{"compound": "2H-MoSe₂", "system": "on the r2SCAN+rVV10 structure", "method": "QSGW", "computed lowest direct bandgap [eV]": 1.81, "measured": "smallest direct gap = 1.47 eV (single crystal, optical absorption)"}
{"compound": "BaCuSF", "space_group": "P4/nmm", "method": "HSE06", "computed lowest direct bandgap [eV]": 2.83, "measured": "optical gap = 3.2 eV (at about 300 K)"}